DFT results

formula & space group & system & functional & remark & result & observed \\
\hline
Ta3Mo & Pmma & (100) surface, 9.2 Å film & DFT-PBEsol & - & workfunction 4.78 eV & - \\
TaNb9 & P4/mmm & (110) surface, 9.2 Å film & DFT-HSE06 & - & theoretical electronic band gap 0.00 eV & - \\
La₃Mn₂Sb₃O₁₄ & R3̄m & - & BEEF-vdW & - & maximum atom-resolved spin moment 4.480 μ_B & - \\
BaLaAl2Ge2 & P-3m1 & Ni substituting for Al, 1 in 8 & DFT (LDA) & doubtful: it includes the strain energy of another functional's geometry & ΔE_sub -0.33 eV & - \\
MgTiN₂(112̄0) slab & R3̄m & 10.5 Å film & HISS & - & ionisation energy 4.91 eV & - \\
Ti₄Mo₃ & - & (101̄1) slab, about 11 Å thick ({433} on the underlying cubic axes), with Ta for the outermost Ti & DFT (LDA) & - & workfunction 3.35 eV & - \\
HfZrV₄ & F4̄3m & Mn_Hf center, 1 in 4 & DFT-PBEsol & - & average DOS within approximately ±0.4 eV of the Fermi level 1.646 states/eV per atom; spin polarization P close to the Fermi level -0.29 %; maximum atom-resolved spin moment 2.372 μ_B & - \\
Ba₄SbTe₂Cl(100) slab & I4/mmm & 13.7 Å film & DFT (LDA) & - & conduction band minimum below the vacuum level 2.87 eV & - \\
PtCo3Si2 & Pmc21 & - & PBEsol+DMFT & - & maximum dynamically screened moment of a d shell in the paramagnetic state 0.358 μ_B; largest unscreened (instantaneous) d-shell local moment 1.419 μ_B; QP mass enhancement 1.561 & - \\
VCo₂Ga₃ & P4/mmm & neutral vanadium-on-Co antisite defect, 24-atom cell & DFT (LDA) & - & average DOS within approximately ±0.4 eV of the Fermi level 0.772 states/eV per atom; spin polarization P close to the Fermi level 2.29 %; total spin magnetic moment of the cell 2.368 μ_B; maximum atom-resolved spin moment 1.120 μ_B & - \\
Nb₂WS₅Se & Cm & - & r²SCAN+D3(BJ) & - & ΔEf -1.12 eV per atom & - \\
MgScGaSe4 & P222 & - & SevenNet-0 (machine-learned potential) & - & ΔEf -1.07 eV per atom & - \\
LaAuGe & - & (11-20) film, about 9 Å thick (on the ordered crystal's own axes), with Cu for the outermost Au & DFT-r2SCAN & - & workfunction 3.41 eV & - \\
Ag4Al7 & C2/m & (001) surface, 19.7 Å film & EAM (force field) & - & surface energy per unit area 1.13 J/m² & - \\
Zn₃In & - & (001) slab, about 8 Å thick & HSE12s & - & workfunction 4.34 eV & - \\
Nb₃V₂CN₄ & P3m1 & Vac_Nb× center (site 3 of 3), 40-atom cell, from the pure elements & DFT-HSE06 & doubtful: it includes the strain energy of another functional's geometry & formation energy 4.08 eV & - \\
Co₂TlSe₂(101) slab & I4/mmm & 7.3 Å film & DFT-HSE06 & - & theoretical electronic band gap 0.00 eV & - \\
Mg₂PbF₆ & P3̄1m & - & DFT-PBEsol & - & bulk elastic modulus 73 GPa & - \\
Sc₃Ga₃Al₂N₈ & P4̄ & V_Al× center (site 1 of 2), 32-atom cell, from the pure elements & DFT-r2SCAN & doubtful: the cell, or its vacuum, may be too small for this result & formation energy 9.54 eV & - \\
Bi2Ti2O7 & C2/m & - & DFT (LDA) & - & theoretical minimum direct band gap 2.605 eV & Bi2Ti2O7 (Fd-3m): band gap 3.0 eV \\
V2O5 & P21/c & sheet, 2 layers & N12 & doubtful & hole conductivity effective mass (directional harmonic mean) 6.136 m₀ & - \\
SrFe₂NAs & Cmcm & P_As center, 1 in 6 & DFT-PBEsol & doubtful & average DOS within approximately ±0.4 eV of the Fermi level 0.650 states/eV per atom; total spin magnetic moment of the cell 0.074 μ_B; maximum atom-resolved spin moment 1.412 μ_B & - \\
A15 V₃Ge & - & Be_Ge center, 1 in 8 & TM & doubtful: it includes the strain energy of another functional's geometry & ΔE_sub 2.15 eV & - \\
zircon-type ScPO4 & I41/amd & - & MACE-MPA-0 (machine-learned potential) & - & cell volume per atom 10.9 Å³ per atom & volume 10.43 Å³/atom (diffraction) \\
Ga₂S₂Te & I4₁md & As_Ga center, 1 in 12 & r²SCAN+rVV10 & - & theoretical maximum gap around the Fermi energy 1.834 eV; theoretical E_gap (HOMO-LUMO) 1.834 eV & - \\
Be₃Cd₁₂As₂Se₁₃ & P1 & close pair & MACE-MPA-0+D3(BJ) (machine-learned potential) & - & energy change ΔE on forming the pair from isolated defects 0.267 eV & - \\
CaZn₂Al₂(110) slab & P4/nmm & 8.3 Å film & DFT-HSE06 & - & workfunction 3.88 eV & - \\
cadmium diarsenide (CdAs₂) & I4₁22 & Ir_Cd center, 1 in 8 & DFT-r2SCAN & - & ΔE_sub 2.18 eV & - \\
Sn2Se3 & P-3m1 & sheet, 1 layer & MS0 & doubtful: it includes the strain energy of another functional's geometry & ΔEf -0.32 eV per atom & - \\
Co₃Ni₄ & I4/mmm & Ag_Ni center (site 2 of 2), 5% Ag & DFT-r2SCAN & - & average DOS within approximately ±0.4 eV of the Fermi level 0.939 states/eV per atom; spin polarization P close to the Fermi level -70.19 %; total spin magnetic moment of the cell 41.27 μ_B; maximum atom-resolved spin moment 2.006 μ_B & - \\
CaTi₂Ir₂(100) slab & I4/mmm & 8.4 Å film & DFT-r2SCAN & - & surface energy per unit area 1.73 J/m² & - \\
Cs₂AgPbBrCl₅ & I4 & - & SevenNet-0 (machine-learned potential) & doubtful: the cells may differ in a second way, such as a distortion that only some of them made, so their differences needn't come from the stated change & mixing energy relative to Cs₂AgPbCl₆ and Cs₂AgPbBr₆ in the I4/m structure -0.211 meV per atom & - \\